According to revTPSS, Al2 Cd1 Te4 (P-42m, tetragonal) (in the ZnAl2Te4 lattice) has a calculated minimum vertical band gap of 1.686 eV.
At the DFT-HSE06 level, ordered Cs0.5Na0.5H2N (Pm, monoclinic) shows a calculated minimum vertical band gap of 2.805 eV.
According to DFT-r2SCAN, CdAlSiN3 (P21) (+3% biaxial strain in the (100) plane) has a calculated minimum vertical band gap of 2.967 eV.
At the DFT-HSE06 level, F1 La1 O3 Te1 (P-1, triclinic) (-0.5% uniaxial deformation along [100]) shows a calculated minimum vertical band gap of 5.195 eV.
According to B1WC, Bi2 Se2 Te1 (R3m, rhombohedral) has a calculated minimum vertical band gap of 0.863 eV. Experiment gives Bi2 Se2 Te1 (alloy, R-3m) a band gap of 0.25 eV (ARPES at 10-80 K).
At the SCAN+rVV10 level, Mg2 S3 Zn1 (P-3m1, trigonal) shows a calculated minimum vertical band gap of 2.683 eV.
According to DFT-HSE06, TiZr3S5Se3 (P3m1) has a calculated minimum vertical band gap of 0.745 eV and a hole effective mass (harmonic mean over directions) of 0.275 m₀.
At the optB86b-vdW level, Ba2 Ca1 S1 Se3 Sn1 (Pm, monoclinic) shows a calculated minimum vertical band gap of 1.802 eV.
At the DFT (LDA) level, SrSF6 (C2) shows a calculated minimum vertical band gap of 4.520 eV.
At the B1WC level, O6 Sc1 Ta1 Zr1 (P42nm, tetragonal) (under biaxial strain of +2.4% in the (001) plane) shows a calculated minimum vertical band gap of 4.769 eV.
At the rVV10 level, BiInSb2Se6 (R3m) shows a calculated minimum vertical band gap of 0.241 eV.
According to evGW0@r²SCAN, TeSeO6 (R-3) (+2.4% uniaxial strain along [0001], other dimensions held) has a calculated minimum vertical band gap of 2.683 eV.
According to TASK, C3 Si2 (I-4m2, tetragonal) (under 5 GPa) has a calculated minimum vertical band gap of 2.096 eV.
According to HSEsol+SOC, Ge1 Mg2 O5 Zn2 (R3m, rhombohedral) has a calculated minimum vertical band gap of 1.627 eV and a hole effective mass (harmonic mean over directions) of 2.282 m₀.
According to DFT-r2SCAN, ordered Ba2GeSe0.5S3.5 (P1, triclinic) (in the Ba4Si2SeS7 lattice) has a calculated minimum vertical band gap of 2.601 eV.
According to HSE06+D3(BJ), Zr2SnS2Se4 (P3m1) (+2.4% uniaxial strain along [11-20]) has a calculated minimum vertical band gap of 1.497 eV, a strain energy of 4.805 meV per atom and a uniaxial tensile stress (negative in compression) of 2.749 GPa.